DFT results

CeTh2O6 (Immm); r²SCAN; net magnetization: 0.00 μB/atom
CeLiRbO$_{3}$ (Cmcm, No. 63); r²SCAN; theoretical density: 4.74 g/cm3; ΔE vs. competing phases: -7 meV atom⁻¹; cohesive energy (E$_{coh}$): 5.19 eV/atom
SnLa$_{2}$Sb (Cmcm, No. 63); r²SCAN+rVV10; cell volume per atom: 33.5 Å^3/atom
Bi$_{6}$Al$_{2}$Ca$_{5}$ (Pbam, No. 55); r²SCAN; theoretical density: 6.22 g/cm3; ΔE vs. competing phases: -4 meV atom⁻¹; cohesive energy (E$_{coh}$): 3.16 eV/atom; density of states at the Fermi level: 0.18 per eV per atom
AlY$_{2}$Ge (Amm2, No. 38), (001) surface; RPBE (remark: on the first side of (001), with the saddle 1.07 eV below the gas); E$_{a}$(CO$_{2}$(g) dissociative adsorption, RPBE): 0.00 eV
hexagonal ZnS; r²SCAN; calculated smallest direct band-gap energy E$_{g}$,dir: 2.77 eV; vs measured: band gap = 3.91 eV (2H, 2 K, gap at Gamma)
tetragonal Mo$_{2}$N, (001) surface; RPBE (remark: on (001), O next to Mo, H to Mo and N); E$_{a}$(H$_{2}$O(g) dissociative adsorption, RPBE): 0.43 eV; RPBE activation energy for H$_{2}$O* dissociation: 0.74 eV; H$_{2}$O dissociation TS energy (RPBE): 0.43 eV
YCoSn (Pnma), (101) surface; RPBE; RPBE molecular adsorption energy of NH$_{3}$: -0.74 eV
CrVO4-type VInO$_{4}$; r²SCAN+rVV10; enthalpy of formation: -2.31 eV/atom
Sn$_{2}$Ni$_{6}$B (Fm$\bar{3}$m, No. 225); r²SCAN+rVV10; G-modulus: 55 GPa; Young's modulus: 150 GPa
Sn$_{2}$RuLa$_{5}$ (Pbam, No. 55), (100) surface; r²SCAN+rVV10; E$_{vac}$ − E$_{F}$: 2.56 eV
GeSiTe$_{3}$ (P$\bar{3}$1m, No. 162), (0001) surface; r²SCAN+rVV10; E$_{surf}$: 0.17 J/m²
ZnCu$_{2}$O$_{4}$ (I4$_{1}$/amd, No. 141); r²SCAN+U+rVV10; theoretical density: 5.70 g/cm3; ΔE vs. competing phases: 79 meV atom⁻¹
Li2TiN2 (P-3m1); r²SCAN; net magnetization: 0.00 μB/atom
monoclinic LaPO$_{4}$; r²SCAN+rVV10; enthalpy of formation: -3.35 eV/atom; vs measured: formation enthalpy = -1994 kJ/mol (powder, 298 K, oxide melt solution calorimetry)
LuFe10Si2 (C2/m); r²SCAN; calculated bandgap energy: 0.00 eV
Ir7MoN16 (P1); r²SCAN; theoretical density: 12.45 g/cm3; ΔE vs. competing phases: 368 meV atom⁻¹; cohesive energy (E$_{coh}$): 5.21 eV/atom
Sc3In (Pm-3m); r²SCAN; cell volume per atom: 23.2 Å^3/atom; vs measured: Sc3In (P63/mmc): volume = 23.13 Å³/atom (diffraction)
SnAlFe$_{6}$ (P4/mmm, No. 123), (111) surface; r²SCAN; E$_{surf}$: 1.80 J/m²
TiGa$_{15}$Zn$_{8}$O$_{32}$ (R$\bar{3}$m, No. 166); r²SCANh; calculated bandgap energy: 0.87 eV
NaHSO$_{4}$·H$_{2}$O (Cc, No. 9); r²SCAN+rVV10; net magnetization: 0.00 μB/atom
AuLa$_{3}$O (Pnma, No. 62), (100) surface; r²SCAN; E$_{surf}$: 0.94 J/m²
Hf$_{5}$N$_{2}$ (C2/c, No. 15); r²SCAN+rVV10; cell volume per atom: 16.3 Å^3/atom
SnZrO$_{4}$ (Cmmm, No. 65), Cu interstitial; a hydrogen-like model (on r²SCAN's band mass) (remark: a hydrogen-like estimate); E$_{C}$ − E$_{D}$: 0.02 eV
Cu$_{6}$Y$_{18}$GeSi$_{5}$S$_{42}$ (R3, No. 146), (11$\bar{2}$0) surface; r²SCAN; E$_{surf}$: 0.69 J/m²
TbNaSi$_{2}$O$_{6}$ (P$\bar{1}$, No. 2), (02$\bar{1}$) surface; r²SCAN (remark: perhaps lowered by a distortion); E$_{surf}$: 1.26 J/m²
Ni$_{6}$TaZr (P$\bar{6}$m2, No. 187), (30$\bar{3}$1) surface, spin-restricted; r²SCAN; E$_{surf}$: 2.50 J/m²
TbPd5Sn (P4/mmm); r²SCAN; compression modulus: 136 GPa
Pd$_{5}$Si (C2/m, No. 12); GGA-PBEsol; enthalpy of formation: -0.44 eV/atom
La2Ir2Si (C2/c), (110) surface; DFT-LDA; E$_{surf}$: 1.27 J/m²
Sc$_{3}$SiN$_{2}$ (P6$_{3}$/mmc, No. 194); GGA-PBEsol; theoretical density: 3.92 g/cm3; ΔE vs. competing phases: 66 meV atom⁻¹; density of states at the Fermi level: 0.19 per eV per atom
double perovskite TiMgLa$_{2}$O$_{6}$; r²SCAN+U; G-modulus: 91 GPa; Young's modulus: 228 GPa